Calculated properties

With rVV10, we obtain for C24H16S2 (P21/c) (at 0.5 GPa) a volume of 9.3 Å³/atom. In experiments on C24H16S2 (P21/c) at ambient pressure, the volume is 10.14 Å³/atom (293 K, diffraction).
With DFT-PBEsol, we obtain for Cr3Cu2SbS8 (R-3m, no. 166) a volume of 17.3 Å³/atom.